Computed values

LaLiSTe (R-3m) (-0.75% biaxial strain in the (10-10) plane) was studied in HSE12s, where its volume equals 27.5 Å3/atom.
Within DFT-r2SCAN, beta-Ge3N4 (P63/m) (+2.4% shear strain between [1-100] and [11-20]) (remark: without LO-TO splitting) is found to have a highest phonon wavenumber at q = 0 (without LO–TO splitting) of 917 cm^-1. Experiment gives unstrained Ge3N4 (Fd-3m) a highest zone-centre phonon of 854 cm⁻¹ (polycrystal, Raman).
Within DFT (LDA), Ti<sub>2</sub>TaW<sub>5</sub> (C2/m) (+4.5% biaxial strain in the (001) plane) is found to have a DOS within ~0.2 eV of E<sub>F</sub> of 0.827 states/eV per atom.
SiGe5N8 (Cc) was studied in DFT-PBEsol, where its formation energy equals -0.34 eV atom⁻¹.
InAl<sub>5</sub>AsSb<sub>5</sub> (P3m1) (+3% biaxial strain in the (11-20) plane, other dimensions held) was studied in DFT-HSE06, where its lowest zone-center optical phonon frequency (negative if imaginary) equals 33.40 cm^-1.
HgZn<sub>5</sub>S<sub>4</sub>Te<sub>2</sub> (R3) (+3% shear strain between [11-20] and [0001]) was studied in GLLB-SC, where its computed direct gap E<sub>g</sub>,dir equals 1.266 eV.
Nb3Pd2 (I4/mmm) (-3% biaxial strain in the (001) plane) was studied in DFT-r2SCAN, where its computed band gap equals 0.00 eV.
Within PET-OMat-S (machine-learned potential), ScPd5Al4 (P4/mmm) is found to have a lowest zone-center optical phonon frequency (negative if imaginary) of 55.47 cm^-1.